Computed values

niobium diarsenide in I4/mmm, No. 139
functional: LDA
average DOS within approximately ±0.2 eV of the Fermi level: 0.499 states/eV per atom
mean Fermi speed: 7.904 10⁵ m/s

HfZrSi2O8 in Amm2, No. 38, pressurized to 1.5 GPa
functional: PBEsol
calculated minimum direct band gap: 3.066 eV

TaNbWC3 in P3m1, No. 156
functional: WC
remark: doubtful: it includes the strain energy of another functional's geometry
formation energy: -0.4 eV per atom

CuPt-ordered Ga2PAs in R3m, +2% uniaxial strain along [11-20]
functional: revPBE+D3(BJ)
calculated energy band gap: 0.6 eV
observed: unstrained Ga2PAs (alloy, F-43m): band gap = 2.0 eV (300 K)

rock-salt manganese monosulfide, with the lattice vectors of MnSe
functional: SevenNet-0 (machine-learned potential)
remark: without LO-TO splitting
highest phonon wavenumber at q = 0 (without LO–TO splitting): 99 cm^-1
observed: unstrained MnS (rock salt, Fm-3m): highest zone-centre phonon = 185 cm⁻¹ (infrared reflectance)

cubic perovskite lanthanum aluminum oxide, (001) biaxial strain, ε = -0.8%
functional: PBE
E_strained − E_unstrained: 1.843 meV/atom
average in-plane stress (tensile positive): -3.009 GPa

ScGa2AlN4 in Cmm2
functional: LDA
remark: doubtful
electron effective mass: 0.42 m0

MoTe2 in P21/m, -2.4% biaxial strain in the (001) plane
functional: PBE+D3(BJ)
V/N: 24 Å³ per atom
observed: unstrained MoTe2 (P63/mmc): volume = 24.96 Å³/atom (diffraction)

wurtzite cadmium(II) selenide
functional: r2SCANh
calculated energy band gap: 1.6 eV
observed: band gap = 1.8 eV (0 K)

cuprite (dicopper oxide), uniaxial [111] strain of +1.5%
functional: PBE+D3
calculated energy band gap: 0.4 eV
observed: unstrained Cu2O (Pn-3m): band gap = 2.2 eV (direct)

NbWMo2 in Fm-3m, No. 225
functional: PBEsol
a-axis length: 6.332 Å
mass per unit volume: 12.26 g/cm^3
avg. NN distance r_NN: 2.742 Å

TiSiO4 in Cmmm, -1% biaxial strain in the (001) plane
functional: MACE-MPA-0+D3(BJ) (machine-learned potential)
lowest zone-center optical phonon frequency (negative if imaginary): 172.5 cm^-1

Si6C5Ge in Cm, No. 8, pressurized to 12 GPa
functional: PBE
longest Ge–X distance (X = first-shell neighbor): 2.226 Å
relative change in volume ΔV/V_0: -6.096 %

PtNi2 in Cmcm
functional: LDA
mass per unit volume: 14.71 g/cm^3
avg. NN distance r_NN: 2.502 Å
a-axis length: 3.553 Å
b: 10.91 Å
unit-cell edge length c: 3.642 Å

HfSnTe2Se2 in C2, No. 5
functional: PET-MAD-S 1.6+D3(BJ) (machine-learned potential)
remark: without LO-TO splitting
highest phonon wavenumber at q = 0 (without LO–TO splitting): 236 cm^-1

HgPI in R3m
functional: PBE+D3(BJ)
V/N: 31 Å³ per atom

Hf3GeO8 in Pmm2, No. 25, pressurized to 12 GPa
functional: PET-OMAD-S+D3(BJ) (machine-learned potential)
V/N: 10 Å³ per atom

wurtzite indium(III) arsenide in P6_3mc, No. 186
functional: PBEsol
C44: 21.34 GPa
polycrystalline Poisson's ratio ν (Hill average): 0.298
Vickers hardness (empirical model): 3.894 GPa
polycrystalline longitudinal sound velocity: 4.011 km s⁻¹
polycrystalline shear wave velocity: 2.150 km s⁻¹
Debye temperature derived from elastic moduli: 234.7 K
observed: InAs (F-43m): Poisson's ratio = 0.3, longitudinal speed of sound = 4.35 km/s, transverse speed of sound = 2.35 km/s, Debye temperature = 250 K; InAs (sphalerite, F-43m): Vickers hardness = 3.3 GPa

trigonal tellurium, (0001) biaxial strain, ε = +1%
functional: PBEsol
V/N: 32 Å³ per atom
observed: unstrained Te (P3121): volume = 34.00 Å³/atom (diffraction)

In2GaAlSe6 in R3, No. 146
functional: PBE
lowest zone-center optical phonon frequency (negative if imaginary): 50.93 cm^-1

La2Y2N3F3 in Pm, No. 6, [001] axis strained by +1.6%, remaining dimensions unchanged
functional: SevenNet-0 (machine-learned potential)
E_strained − E_unstrained: 1.543 meV/atom
σ (uniaxial, tension positive): 1.747 GPa

Rb4CdAsP in R3m, on the lattice of K4CdAsP
functional: PBEsol
lowest zone-center optical phonon frequency (negative if imaginary): 34.60 cm^-1

Ba2ZrTiO6 in P4/mmm, No. 123, uniaxial [001] strain of +1%
functional: PET-OMat-S (machine-learned potential)
E_strained − E_unstrained: 1.026 meV/atom
σ (uniaxial, tension positive): 2.283 GPa

Al6Se7 in P2_1/m, No. 11
functional: PBEsol
formation energy: -0.6 eV per atom

CdHgS2 in P3m1, No. 156, P3m1-type order, 33% pairs of dissimilar atoms
functional: PBEsol
V/N: 25 Å³ per atom

diamond cubic elemental silicon
functional: PBE
calculated energy band gap: 0.6 eV
observed: band gap = 1.12 eV (cubic, 298 K)

TiZn2 in P6_3/mmc, No. 194
functional: PBE
calculated energy band gap: 0.0 eV

ScYAl2O6 in P-3m1, No. 164
functional: PBEsol0
calculated energy band gap: 6.1 eV

Mg5ZnO6 in C2/m, No. 12, (001) biaxial strain, ε = -3%
functional: rigid-ion Morse (force field)
E_strained − E_unstrained: 19.71 meV/atom
average in-plane stress (tensile positive): -11.63 GPa

CrMoN2 in R-3m, No. 166
functional: PBE
remark: not the ground state
magnetic moment per atom: 0.7 μB/atom

Dy4FeZn4Ge6 in Cmc2_1, No. 36
functional: PBE
V/N: 20 Å³ per atom

h-magnesia in P6_3/mmc, No. 194, uniaxial [0001] strain of +0.75%
functional: MACE-MPA-0 (machine-learned potential)
V/N: 11 Å³ per atom
observed: unstrained MgO (Fm-3m): volume = 9.34 Å³/atom (diffraction)